Simulation summary

With r²SCAN+rVV10, we obtain for neutral Ga on the Cd site (site 1 of 3) in Cd3Ga2GeO8 (Cm, #8) (28-atom host supercell) a calculated widest gap near the Fermi level of 1.050 eV and a calculated gap between filled and empty levels of 0.000 eV.

With HISS, we obtain for γ-Ba4Ta2O9 (P63/m, #176) a calculated widest gap near the Fermi level of 6.379 eV and a calculated gap between filled and empty levels of 6.379 eV.

Experimentally, Mg0.25Zn0.75O (alloy, wurtzite, P63mc) has a band gap of 3.8 eV (film, 300 K, optical absorption). Calculations on ordered Mg0.25Zn0.75O (Cmmm, #65) with vdW-DF3-opt1 yield a calculated widest gap near the Fermi level of 1.284 eV and a calculated gap between filled and empty levels of 1.284 eV.

With GLLB-SC, we obtain for AsS2 (P21, #4) a calculated widest gap near the Fermi level of 2.224 eV and a calculated gap between filled and empty levels of 2.224 eV.

With HSE06, we obtain for a neutral O monovacancy (6-fold site) in Ba2LaNbO6 (I4/m, #87) (40-atom host supercell) a calculated widest gap near the Fermi level of 2.926 eV, a calculated gap between filled and empty levels of 0.000 eV and a largest spin moment on one atom of 0.184 μB.

Experiment gives undoped La3Ga5SnO14 (P321) a band gap of 4.6 eV (UV-vis absorption edge). Calculations on Ge substituting for Ga (site 2 of 2) in langasite-type La3Ga5SnO14 (on 1 of 10 sublattice sites) with HSE06 yield a calculated widest gap near the Fermi level of 4.801 eV and a calculated gap between filled and empty levels of 0.000 eV.

Calculations on ordered In0.25Al0.75P (P-4m2, #115) with LAK yield a calculated widest gap near the Fermi level of 2.294 eV and a calculated gap between filled and empty levels of 2.294 eV.

Calculations on NaLa2TlTe4 (P2/m, #10) with HSE06 yield a calculated widest gap near the Fermi level of 1.570 eV and a calculated gap between filled and empty levels of 1.570 eV.

Experiment gives undoped ZnTiO3 (R-3) a band gap of 3.06 eV. Calculations on Ta substituting for Zn in LiNbO3-type zinc metatitanate (on 1 of 8 sublattice sites) with HSE06 yield a calculated widest gap near the Fermi level of 3.069 eV, a calculated gap between filled and empty levels of 0.724 eV, a net spin moment of the cell of 3 μB and a largest spin moment on one atom of 0.733 μB.

With HSE06, we obtain for Ge substituting for As (site 3 of 3) in ordered GaP0.625As0.375 (P1, #1) (on 1 of 6 sublattice sites) a calculated widest gap near the Fermi level of 1.486 eV and a calculated gap between filled and empty levels of 0.000 eV.

As measured, PtS (P42/mmc) has an optical gap of 0.8 eV (tetragonal, B17, polycrystal). Calculations on PtS (P42/mmc) with r²SCAN+rVV10 yield a calculated widest gap near the Fermi level of 0.811 eV and a calculated gap between filled and empty levels of 0.811 eV.

Calculations on CrPO4F (C2/c, #15) with HSEsol (remark: doubtful) yield a calculated widest gap near the Fermi level of 1.351 eV.

With HSE06, we obtain for Na4UO5 (I4/m, #87) a calculated widest gap near the Fermi level of 4.120 eV and a calculated gap between filled and empty levels of 4.120 eV.

Experimentally, undoped KTaO3 (perovskite) has a band gap of 3.5 eV (indirect). With HSE06, we obtain for Ca substituting for K in KTO (C2/c, #15) (on 1 of 8 sublattice sites) a calculated widest gap near the Fermi level of 3.425 eV, a calculated gap between filled and empty levels of 1.561 eV, a net spin moment of the cell of 1 μB and a largest spin moment on one atom of 0.210 μB.

With RS-DDH, we obtain for monoclinic indium vanadate (C2/m, #12) a calculated widest gap near the Fermi level of 5.533 eV and a calculated gap between filled and empty levels of 5.533 eV.

Calculations on Sb substituting for Se (site 2 of 2) in selenium monosulfide (P212121, #19) (on 1 of 16 sublattice sites) with r²SCAN+D4 yield a calculated widest gap near the Fermi level of 0.756 eV and a calculated gap between filled and empty levels of 0.756 eV.